First-principles data

Task: estimate the DFT-r2SCAN result for Ba2Al3O6 [I-43m].
Answer: density 3.42 g/cc, energy above the convex hull of competing phases -4 meV per atom and cohesive energy E_c 6.09 eV/atom

Task: estimate the DFT-r2SCAN result for InRe3N6 [P6_322].
Answer: net magnetization 0.00 Bohr magnetons per atom

Task: estimate the DFT-r2SCAN result for Ni4In2RhRuO12 [R3].
Answer: ΔE_f -1.23 eV/atom

Task: estimate the r2SCAN+rVV10 result for Ag11Cd6HfSn5MoTe12Se12 [P1].
Answer: average volume per atom 30.3 Å^3/atom

Q: What does DFT-r2SCAN give for fluorite CdF2?
A: The average volume per atom is 13.0 Å^3/atom.
Experimentally, it has a volume of 13.03 Å³/atom (diffraction).

Q: What does DFT-r2SCAN give for LiSrAs(2 1 0) surface [Pnma]?
A: The r²SCAN adsorption energy E_ads of molecularly adsorbed NH3 is -0.83 eV.

Q: What does r2SCAN, without spin-orbit coupling, over all directions give for Ti15Sn4WO40 [P1]?
A: The electron effective mass m* is 2.34 m_e.

Task: estimate the DFT-r2SCAN result for Cu21Mn3Si3O12(PO4)5 [P1].
Answer: ΔE_f -1.43 eV/atom

Q: What does DFT-r2SCAN give for BaNi7Al8 [R3m] (no spin)?
A: The average volume per atom is 14.8 Å^3/atom.

Task: estimate the DFT-HSE06 result for Mg2ZnTe3O12 [Pbcn].
Answer: net magnetization 0.00 Bohr magnetons per atom

Q: What does DFT-r2SCAN give for MoReC [P6_3mc]?
A: The bulk modulus B is 355 GPa.

Task: estimate the DFT (LDA) result for MoCrB2(0 0 1) surface [I4_1md] (no spin).
Answer: surface energy 3.54 J m⁻²